compound, symmetry, case, functional, volume [Å³ per atom], experimental value
Ti2N2S, Cmc21, -, r2SCAN, 18, -
Zr3IrCu2Al3, "P-62m, #189", at p = 12 GPa, PBEsol, 15, -
Ge2Ga2Te5, "P-3m1, #164", -, vdW-DF-C09, 27, -
W3Co2Al3, P-62m, -1.2% biaxial strain in the (11-20) plane, MACE-MPA-0 (machine-learned potential), 14, -
Nb3W2Mo3, "Immm, #71", -, MACE-MPA-0 (machine-learned potential), 17, -
Ta2B, I4/mcm, +4.5% biaxial strain in the (001) plane, PET-OMAD-S (machine-learned potential), 14, unstrained Ta2B (I4/mcm): volume 13.56 Å³/atom (diffraction)
Sc2CuInO5, "P3m1, #156", -, rev-vdW-DF2, 12, -
Gd2Ni8GaGe, "Immm, #71", -, PET-OMat-S (machine-learned potential), 14, -
BaCa3Se4, "I4/mmm, #139", -, HSE06, 29, -
Zr3P4, "I-43d, #220", -, LDA, 17, -
NiCu3Al3, "R3m, #160", -, HISS, 13, -
Pb2STe, Pmc21, -, AM05, 38, -
Ti2CuAl, "P21/m, #11", -, PBEsol, 15, -
MoCr2Ge, "Ama2, #40", -, r2SCAN, 13, -
Nb4V2Mo3, P-3m1, -, PBEsol, 16, -
CdHgSSe, "R3m, #160", -, PET-OMat-S (machine-learned potential), 28, -
HgZn5S5Se, "P3m1, #156", -1.6% [0001] uniaxial strain, LDA, 20, -
CaRuFeP2, "I-4m2, #119", -, TM, 15, -
Ti5Ta, "P-62m, #189", +1.2% [0001] uniaxial strain, PET-OMAD-S (machine-learned potential), 17, -
C3Se8, "P-1, #2", at p = 1 GPa, r2SCAN+D3(BJ), 22, -
chalcopyrite AgInS2, "I-42d, #122", -1% [110] uniaxial strain, CHGNet 0.3.0 (machine-learned potential), 25, unstrained AgInS2 (I-42d): volume 24.16 Å³/atom (diffraction)
Al5PSb4, "I-4, #82", at p = 4.5 GPa, r2SCAN, 26, -
TiCo2IrSi5, P3m1, -1% biaxial strain in the (0001) plane, r2SCAN, 14, -
Ca6SSe3Te2, C2/m, -, SevenNet-l3i5 (machine-learned potential), 28, -